When RhAgCaH6 (F-43m) is calculated with r2SCAN meta-GGA, the V/N is 9.6 Å3/atom.
When CuSn (R-3m) is calculated with GAM (remark: doubtful: it relaxed to a cell whose proportions differ from the given one's by over 8%), the density of states within about 0.2 eV of the Fermi energy is 0.323 states/eV per atom, the avg. Fermi velocity v_F is 13.17 10⁵ m/s and the structural energy difference relative to the P63/mmc form is -51.97 meV atom⁻¹.
When Ga4In2PAs5 (P3m1) is calculated with SevenNet-l3i5+D3(BJ) (machine-learned potential) (remark: without LO-TO splitting), the highest-frequency Γ mode without LO–TO splitting is 334 cm^-1.
When Y5C (C2/m) is calculated with HSE12s, the computed band gap E_g is 0.00 eV.
When c-BN (uniaxial strain ε = +1% along [001]) is calculated with ωB97X, the computed smallest valence-to-conduction band gap at the same k-point is 15.76 eV. Experimentally, BN (hexagonal (layered), P63/mmc) has a smallest direct gap of 6.42 eV (film, 300 K, photocurrent excitation spectroscopy).
We ran HSE06 hybrid DFT on ZrSi2CGe2 (Imm2) and found that its formation enthalpy is 0.12 eV per atom.
When Ru2SrGeAs (I4mm) is calculated with PET-OMat-S (machine-learned potential), the elastic stiffness c44 is 49.67 GPa, the ν (Hill average) is 0.208, the isotropic aggregate V_P is 4.490 km/s, the isotropic aggregate V_S is 2.725 km/s and the Debye temperature from elastic constants is 332.0 K.
We ran PET-OMat-S+D3(BJ) (machine-learned potential) on Kr (P63/mmc) (at 2 GPa) (remark: without LO-TO splitting) and found that its highest-frequency Γ mode without LO–TO splitting is 79 cm^-1.